Calculated properties

* zinc-blende GaSb (F-43m): DFT-r2SCAN computed band gap 0.5 eV; vs expt.: band gap 0.7 eV (zincblende, 300 K)
* CuPt-ordered Ga0.5Al0.5As: DFT-HSE06 computed band gap 1.5 eV
* TiAl, (110) film, about 8 Å thick ({100} on the underlying cubic axes), with Pt for the outermost Al: DFT-r2SCAN computed band gap 0.0 eV
* Tl3VSe4 (I-43m): GW (G0W0@PBE) computed band gap 2.4 eV
* (110)-oriented NaCl-type silver chloride surface, 15.4 Å film: HSE06@PBE computed band gap 2.4 eV; vs expt.: bulk AgCl (rock-salt, Fm-3m): band gap 3.2 eV (300 K, indirect)
* ordered InTe0.5Se0.5 (R3m, no. 160), ultrathin sheet, 3 layers: PBE+D4 computed band gap 0.5 eV
* NaCuO2 (C2/m): DFT-PBE computed band gap 0.5 eV
* 2H-SnS2 (P-3m1), sheet, 2 layers: revPBE computed band gap 1.6 eV; vs expt.: SnS2 (P-3m1): band gap 2.27 eV (monolayer)